Q: What does LDA give for the lithium aluminum selenide LiAlSe₂ in I-42d (uniaxial [100] strain of -1.6%)?
A: The atomic volume is 22 Å3/atom.

Task: estimate the SevenNet-l3i5 (machine-learned potential) result for In$_{4}$Ga$_{3}$N$_{6}$Sb in R3m.
Answer: atomic volume 16 Å3/atom

Task: estimate the r²SCAN result for B2 RhFe (in the RhGa lattice).
Answer: bulk modulus B 200 GPa

Q: What does r²SCAN give for Rh (ε_[111] = +2.4%, uniaxial)?
A: The calculated electronic band gap is 0.0 eV.
As measured, unstrained Rh (Fm-3m) has a band gap of 0 eV (a metal, no gap).

Q: What does HSE06 give for Co3Pd4Ni in Pmm2?
A: The calculated electronic band gap is 0.0 eV.

Q: What does GAM give for Ti2Ni2SiGe in P21/m (at 8 GPa) (remark: doubtful: the average over energy may be far from the value at the Fermi level itself, and can even change the other way)?
A: The DOS within ~0.4 eV of E$_{F}$ is 0.530 states/eV per atom.

Task: estimate the HSE06+D3 result for C$_{4}$Br$_{4}$S$_{3}$ in P$\bar{1}$ (-1.5% (010) biaxial strain).
Answer: maximum distance from Br to its first-shell neighbors 2.207 Å

Q: What does PBEsol give for CrPd$_{2}$Ag$_{6}$ in C2/m?
A: The formation energy is 0.1 eV/atom.

Task: estimate the r²SCAN result for Hf$_{2}$Nb$_{2}$WC$_{5}$ in R3m (at 1.5 GPa).
Answer: DOS within ~0.4 eV of E$_{F}$ 0.275 states/eV per atom

Task: estimate the PBEsol+U+SOC result for PuF$_{3}$ in P6$_{3}$/mmc.
Answer: calculated electronic band gap 3.7 eV

Q: What does LDA give for CrIr2 in Cmcm?
A: The DOS within ~0.2 eV of E$_{F}$ is 0.719 states/eV per atom.

Task: estimate the r²SCAN result for K3Mg2F7 in I4/mmm.
Answer: calculated electronic band gap 7.7 eV